{"formula": "HgAl2PoTe3", "sg": "Cm", "xc": "r2SCAN+rVV10", "average volume per atom [A^3/atom]": 32.8}
{"formula": "HgSe (mercury selenide)", "sg": "I4_1/acd", "xc": "r2SCAN+rVV10", "average volume per atom [A^3/atom]": 27.9, "experiment": "HgSe (F-43m): volume 27.98 Å³/atom (diffraction)"}
{"formula": "KIr4ZnGaAs2", "sg": "P4/mmm", "xc": "r²SCAN", "net magnetization [Bohr magnetons per atom]": 0.00}
{"formula": "half-Heusler TiRuSb", "sg": "F-43m", "xc": "r²SCAN", "formation energy per atom [eV per atom]": -0.54}
{"formula": "HfVAs", "sg": "Pnma", "xc": "r²SCAN", "average volume per atom [A^3/atom]": 16.1}
{"formula": "BaAl2O4 (barium aluminate)", "sg": "I-4", "xc": "GGA-PBE", "net magnetization [Bohr magnetons per atom]": 0.00}
{"formula": "Cs3GdI6", "sg": "R-3m", "xc": "GGA-PBE", "net magnetization [Bohr magnetons per atom]": 0.70}
{"formula": "BeAlB", "sg": "F-43m", "xc": "r2SCAN+rVV10", "volumetric mass density [g/cm^3]": 2.57, "energy above the convex hull of competing phases [meV per atom]": -31, "cohesive energy per atom [eV per atom]": 4.73, "DOS(EF) [per eV per atom]": 0.02}
{"formula": "HgAu2S2", "sg": "C2/m", "xc": "HSE", "computed minimum direct energy gap [eV]": 2.41}
{"formula": "TiTa3Nb2Sn2", "sg": "Pmm2", "xc": "GGA-PBE", "computed E_gap [eV]": 0.00}
{"formula": "Mn2AlO2(PO4)", "sg": "C2", "xc": "r2SCAN+U", "computed E_gap [eV]": 2.54}
{"formula": "NiF4 (nickel tetrafluoride)", "sg": "Cmce", "case": "non-spin-polarized", "xc": "r²SCAN", "volumetric mass density [g/cm^3]": 4.06, "cohesive energy per atom [eV per atom]": 3.15, "DOS(EF) [per eV per atom]": 0.58}
{"formula": "MnFeP2", "sg": "P21/m", "xc": "r²SCAN", "energy above the convex hull of competing phases [meV per atom]": 17, "DOS(EF) [per eV per atom]": 0.30}
{"formula": "CaCuI3", "sg": "P-3m1", "xc": "r2SCAN+rVV10", "net magnetization [Bohr magnetons per atom]": 0.00}
{"formula": "CrGe2O6", "sg": "P4_2/mnm", "xc": "r2SCAN+U", "average volume per atom [A^3/atom]": 9.4}
{"formula": "YRh8", "sg": "I4/mmm", "xc": "GGA-PBE", "rigidity modulus [GPa]": 93, "Young's modulus of elasticity [GPa]": 241}
{"formula": "LaLu2O3F3", "sg": "Cm", "xc": "HSE", "average volume per atom [A^3/atom]": 13.7}
{"formula": "Na2CaSe2", "sg": "Pbcn", "xc": "r²SCAN", "net magnetization [Bohr magnetons per atom]": 0.00}
{"formula": "SiCCl2F6", "sg": "P-42m", "xc": "r2SCAN+rVV10", "net magnetization [Bohr magnetons per atom]": 0.00}
{"formula": "CuCl3", "sg": "R-3", "xc": "r2SCAN+rVV10", "maximum on-site magnetic moment [Bohr magnetons]": 0.81, "magnetization [T]": 0.27, "FM stabilisation energy against the most favourable competing order [meV per magnetic atom]": 2}
{"formula": "Ag2Ba9Se8", "sg": "R-3m", "case": "no spin", "xc": "GGA-PBE", "volumetric mass density [g/cm^3]": 5.05, "cohesive energy per atom [eV per atom]": 4.05, "DOS(EF) [per eV per atom]": 0.09}
{"formula": "LiGaSe2 (lithium gallium selenide)", "sg": "I-42d", "xc": "HSE", "average volume per atom [A^3/atom]": 23.4, "experiment": "LiGaSe2 (Pna21): volume 22.98 Å³/atom (diffraction)"}
{"formula": "TlSnTe2", "sg": "I-42m", "xc": "r²SCAN", "average volume per atom [A^3/atom]": 35.0}
{"formula": "Pt7Sb", "sg": "Fm-3m", "xc": "r²SCAN", "volumetric mass density [g/cm^3]": 19.40, "energy above the convex hull of competing phases [meV per atom]": 29, "cohesive energy per atom [eV per atom]": 5.39, "DOS(EF) [per eV per atom]": 1.17}
{"formula": "TiNi2Al5", "sg": "P4/mmm", "xc": "r²SCAN", "average volume per atom [A^3/atom]": 13.7}
{"formula": "LiCa6Al", "sg": "I4/mmm", "xc": "r²SCAN", "computed E_gap [eV]": 0.00}
{"formula": "RbW2I2Br5", "sg": "Fdd2", "xc": "r2SCAN+U", "maximum on-site magnetic moment [Bohr magnetons]": 1.96, "magnetization [T]": 0.00, "FM stabilisation energy against the most favourable competing order [meV per magnetic atom]": -52}
{"formula": "Cu5Ti2I13", "sg": "P1", "xc": "r2SCAN+rVV10", "net magnetization [Bohr magnetons per atom]": 0.00}
{"formula": "AgSeO4", "sg": "C2/c", "xc": "r²SCAN", "formation energy per atom [eV per atom]": -0.46}
{"formula": "Sr2Pb", "sg": "Fm-3m", "xc": "r²SCAN", "average volume per atom [A^3/atom]": 43.6, "experiment": "Sr2Pb (Pnma): volume 38.47 Å³/atom (diffraction)"}
{"formula": "LuY3H4", "sg": "Fm-3m", "xc": "r²SCAN", "net magnetization [Bohr magnetons per atom]": 0.00}
{"formula": "RbNi3AlO8", "sg": "Cm", "xc": "r2SCAN+rVV10", "volumetric mass density [g/cm^3]": 5.35, "energy above the convex hull of competing phases [meV per atom]": 27, "cohesive energy per atom [eV per atom]": 4.80}